Calculated properties

r2SCAN meta-GGA gives a (100) slab of Ta-Pd compound Ta5Pd [Cmmm] (slab thickness = 4.6 Å) an average nearest-neighbor distance ⟨dNN⟩ of 2.708 Å, an extent of the slab's atomic coordinates along the surface normal of 2.310 Å and a minimum interatomic distance of 2.642 Å.

r2SCAN+rVV10 predicts that Nb5Ru3 [P4/mmm] has a density of states within about 0.4 eV of the Fermi energy of 1.072 states/eV per atom.

r2SCAN meta-GGA gives a rhenium-for-palladium substitution (RePd) (site 1 of 2) in D022 NbPd3 [I4/mmm] (sublattice concentration 1/27) an a-axis length of 3.898 Å, a c of 8.053 Å, a mean dopant-site bond length (CN = 12) of 2.766 Å and a relative variation of the volume per atom of 0.186 %.

r2SCAN+SOC predicts that a neutral indium vacancy (VIn) in Ag-Cu-In compound Ag3CuIn8 [P422] (24 atoms per supercell) has a density of states within about 0.4 eV of the Fermi energy of 0.387 states/eV per atom.

DFT-LDA predicts that the zirconium palladium silicide ZrPd2Si2 [I4/mmm] has a density of states within about 0.4 eV of the Fermi energy of 0.513 states/eV per atom.

HSE06+D3 gives a nanosheet of zirconium tin selenide ZrSnSe4 [P21/m] (2-layer) an energy of cleavage of 0.22 J/m2.

DFT (PBEsol) gives a (001) slab of yttrium copper sulfide YCuS2 [P212121] (slab thickness = 6.2 Å) an ionization potential (IP) of 5.45 eV.

HSE06 hybrid DFT predicts that Ni substituting for Ru (site 4 of 6) in MoRu5 [P-6m2] (10% Ni) has a density of states within about 0.4 eV of the Fermi energy of 0.738 states/eV per atom.

HISS gives La2TaN3O [Immm] (remark: doubtful) a CBM effective mass of 0.30 m₀.

r2SCAN+D3(BJ) predicts that the yttrium vanadium oxide Y2VO5 [C2/c] has a maximum local spin moment of 0.751 μB.

r2SCAN meta-GGA predicts that a lead-for-tin substitution (PbSn) in Ni-Sn compound Ni3Sn [I4/mmm] (sublattice concentration 1/8) has a density of states within about 0.4 eV of the Fermi energy of 0.924 states/eV per atom.

rVV10 gives a neutral tungsten vacancy (VW) (site 1 of 3) in W2Se3Te [P-6m2] (36-site supercell, all Δμ = 0 relative to the elemental phases) a defect formation enthalpy ΔHf of 4.10 eV.

rev-vdW-DF2 gives a (100) slab of lead cadmium sulfide Pb2CdS3 [Imm2] (slab thickness = 8.4 Å) an ionization potential (IP) of 4.99 eV.

r2SCAN meta-GGA gives a neutral interstitial oxygen atom (O_i) in hafnium tantalum niobium carbide HfTaNbC3 [P3m1] (48 atoms per supercell) a density of states within about 0.4 eV of the Fermi energy of 0.350 states/eV per atom.

r2SCAN meta-GGA gives a (101) slab of calcium germanide CaGe3 [I4/mmm] (slab thickness = 12.6 Å) a surface energy σ of 0.61 J/m2.

HSE06 hybrid DFT gives the (010) surface of BaMgF4 [Cmcm] (21.6 Å film) a calculated band gap Eg of 8.73 eV. In the lab, bulk BaMgF4 (Cmc21) shows an optical gap of 9.5 eV (absorption onset from transmission and excitation spectra).

rVV10 predicts that a nanosheet of Sb2Te5 [C2/m] (2-layer) has an electron affinity of 4.52 eV.

r2SCAN+D3(BJ) predicts that In3Ga3STe5 [Cm] has a CBM effective mass of 0.40 m₀.

DFT (PBEsol) gives a neutral magnesium vacancy (VMg) (site 3 of 5) in Mg-Mn compound Mg15Mn [P-6m2] (48 atoms per supercell) a mean outward relaxation of the nearest neighbours around the defect of -0.036 Å and a largest displacement magnitude among host-lattice atoms of 0.080 Å.

vdW-DF-cx gives a lead-for-aluminum substitution (PbAl) in In3AlPAs3 [Pm] (sublattice concentration 1/4) a calculated HOMO-LUMO gap of 0.000 eV.

DFT (PBEsol) predicts that a (110) slab of Rh-Ni compound Rh3Ni7 [C2/m] (slab thickness = 13.8 Å) has a magnetization M of 0.68 μB per atom.

GAM predicts that the Ti-Mo compound TiMo8 [I4/mmm] has a density of states within about 0.4 eV of the Fermi energy of 0.537 states/eV per atom.

r2SCAN meta-GGA predicts that Mo2SSe2Te [C2/m] (remark: doubtful: it includes the strain energy of another functional's geometry) has a ΔEf of -0.66 eV atom⁻¹.

DFT (PBEsol) predicts that neutral cadmium on the lead site (CdPb) in Pb2CdSeTe2 [P-3m1] (24-site supercell, all Δμ = 0 relative to the elemental phases) has a defect formation enthalpy ΔHf of 0.32 eV.

DFT (PBEsol) gives a rubidium-for-cesium substitution (RbCs) (18-fold site) in Cs-Pd-Bi compound Cs2PdBi2 [C2/c] (sublattice concentration 1/12) an energy of substitution of 0.18 eV.

HSE06 hybrid DFT gives a carbon-for-nitrogen substitution (CN) (next to 4 Hf and 2 Zr) in hafnium zirconium nitride Hf3ZrN2 [C2/m] (sublattice concentration 1/12) an energy of substitution of 1.71 eV.

DFT-LDA predicts that a neutral neptunium vacancy (VNp) in neptunium monosulfide (NpS) [Pm-3m] (Np-rich case, periodic cell with 32 atoms) (remark: doubtful: it includes the strain energy of another functional's geometry) has a defect formation enthalpy ΔHf of -0.93 eV.

DFT-LDA gives the Sc-Rh-Co-In compound ScRhCoIn [F-43m] (remark: doubtful: it includes the strain energy of another functional's geometry) a ΔEf of -0.57 eV atom⁻¹.

HSE06+D3 gives Bi3SbS2Te4 [Pm] a calculated Eg (direct) of 0.817 eV.

DFT-LDA gives a (11-20) slab of yttrium silver selenide YAgSe2 [P-3m1] (slab thickness = 8.0 Å) (remark: doubtful: it includes the strain energy of another functional's geometry) a surface energy σ of 0.69 J/m2.

HSEsol predicts that a (010) slab of manganese iron sulfide MnFeS3 [P21/m] (slab thickness = 6.5 Å) has a calculated band gap Eg of 0.00 eV.

HSEsol gives neutral germanium on the rhodium site (GeRh) in strontium rhodium iridium germanide SrRhIrGe2 [I-4m2] (25 atoms per supercell) a density of states within about 0.4 eV of the Fermi energy of 0.293 states/eV per atom.